Simulation summary

We ran LDA on Pb₂MgMoO₆ (space group I4/m) and found that its calculated band gap is 1.28 eV.

When Cs2AgTaS4 (space group Fddd) (+3% uniaxial strain along [100], other dimensions held) is calculated with PBEsol, the calculated band gap is 2.53 eV.

We ran PW91 on Fe2PtNi (space group P3m1) and found that its calculated band gap is 0.00 eV.

We ran GLLB-SC on CaBi₂O₄ (space group R3m) and found that its calculated band gap is 3.16 eV.

When MgSiN₂ (magnesium silicon nitride) (space group R-3m) is calculated with r2SCAN, the calculated band gap is 4.89 eV. Experimentally, MgSiN2 (wurtzite-type superstructure, orthorhombic, Pna21) has a band gap of 5.6 eV (powder, X-ray absorption and emission spectroscopy).

When Sr₂ZrSnO₆ (space group I4/m) (+0.8% uniaxial strain parallel to [001]) is calculated with HSE06@PBE, the calculated band gap is 6.00 eV.

We ran PBEsol on ScFe₆Ge₆ (space group P6/mmm) (spin polarisation off) and found that its calculated band gap is 0.00 eV.

When TiSiC2 (space group P3m1) (on the lattice of HfSiC2) is calculated with HSE06, the calculated band gap is 1.69 eV.

When Ti₃MoN₂ (space group Imm2) (+1.5% uniaxial deformation along [010], cell otherwise fixed) is calculated with PBEsol, the calculated band gap is 0.00 eV.

When Mg₂Zn₂SSe₃ (space group P3m1) ((0001) in-plane biaxial strain of +1%) is calculated with PBEsol+D3(BJ)+SOC, the calculated band gap is 1.65 eV.

When InAl2As2Sb (space group P3m1) (on the lattice of GaAl2As2Sb) is calculated with SCAN, the calculated band gap is 0.98 eV.

We ran PBEsol on Cu3ISn2N (space group R3m) (on the lattice of Ni3ISn2N) and found that its calculated band gap is 0.00 eV.

We ran r2SCAN on MoRuN₂ (space group P3m1) (under an applied pressure of 20 GPa) and found that its calculated band gap is 0.00 eV.

When Ir₂Si (space group P6₃/mmc) (same cell size and shape as Pt₂Si) is calculated with PBEsol, the calculated band gap is 0.00 eV.

We ran HSE06 on 8H-zinc sulphide and found that its calculated band gap is 3.50 eV. In experiments on it, the band gap is 3.83 eV (8H).

We ran PBE0@PBE on Zr₃Si₃N₈ (space group R3) (+1% uniaxial deformation along [0001], cell otherwise fixed) and found that its calculated band gap is 4.45 eV.